DFT results

## CaZrP2 [I41/amd]
r2SCAN results
volume: 21 Å³/atom

## Cd12Zn3SiSe16 [I-43m]
r2SCAN+rVV10 results
magnetic moment: 0.0 μB/atom

## Lu5In3 [P63/mcm]
r2SCAN+rVV10 results
formation energy: -0.5 eV/atom

## InSiSe3 [R-3]
HSE06 results
calculated least direct gap: 2.11 eV

## ZrCu2Al5 [I4/mmm]
r2SCAN results
volume: 15 Å³/atom

## Tl2Cu2Hf3Se8 [C2/m], neutral V_{Cu}, Cu-rich chemical potentials
r2SCAN results
formation energy: 0.7 eV

## Sc2In4O9 [P-3c1], ion: Cu, by: interstitial, directions: 1
r2SCAN+U (on a learned potential's structures, which DFT didn't relax again where its forces were small, with any size correction from that potential's own relaxations) results
migration barrier for interstitial Cu along the easiest path: 1.008 eV

## YAsP4 [P21/m]
G0W0 with spin-orbit coupling results
calculated band gap: 0.8 eV

## NaPrF4 [P1]
r2SCAN+rVV10 results
formation energy: -4.0 eV/atom
expt.: NaPrF4 (alloy, P-6): formation enthalpy = -2290 kJ/mol (298 K, oxide melt solution calorimetry)

## Cu2ZnSnS4 [Pmn21]
HSE06 results
formation energy: -0.6 eV/atom
expt.: Cu2ZnSnS4 (I-4): formation enthalpy = -468 kJ/mol (at 298 K, by reaction calorimetry from simple sulphides)

## HgInAsSe (11-20) surface [R3m]
r2SCAN results
surface energy: 0.4 J/m2

## Mn2Fe3Ga3 [Cm]
r2SCAN results
shear modulus: 51 GPa
Young's modulus: 133 GPa

## CrB4 (1 0 1) surface [Pnnm]
RPBE results
adsorption energy of N by RPBE: -0.41 eV

## Cs3SnTe3 [C2/c]
r2SCAN+rVV10 results
bulk modulus: 13 GPa

## CuTaO3 [C2/m]
HSE06 results
calculated least direct gap: 3.05 eV
density: 6.87 g/cm³
energy above competing phases: 8 meV/atom
expt.: CuTaO3 (R-3c): band gap = 2.23 eV (powder, diffuse reflectance)

## TbAu2Al2 (1 0 3) surface [P4/nmm]
r2SCAN results
work function: 4.2 eV

## PaZrCo [P4/mbm], (001) surface, no spin
r2SCAN results
surface energy: 1.8 J/m2

## Cr3AlB4 (1 0 3) surface [Pmmm]
r2SCAN results
surface energy: 2.1 J/m2

## MgP2 [Pna21], Hf_{P}
r2SCAN, against HSE06's band edges results
defect's donor level, below the conduction-band bottom: 0.28 eV
defect's deepest level, from the nearer band edge: 0.28 eV

## AuIn3O6 (0 0 1) surface [C2/m]
r2SCAN results
remark: may be polar
surface energy: 0.8 J/m2

## HgIn4Te2Se [P2/m]
r2SCAN+rVV10 results
surface energy of the lowest termination of the easiest face: 0.35 J/m²
work function of the lowest termination of the easiest face: 4.10 eV

## In7AlAs8 [F-43m]
r2SCAN+rVV10 results
density: 5.42 g/cm³
energy above competing phases: 8 meV/atom
cohesive energy: 3.30 eV/atom

## Na2ZrO3 [C2/c], (13-3) surface
r2SCAN results
surface energy: 0.8 J/m2

## Ga3W(NO2)4(NO3)16 (1 1 0) surface [P1]
r2SCAN+rVV10 results
remark: perhaps lowered by a distortion
surface energy: 0.2 J/m2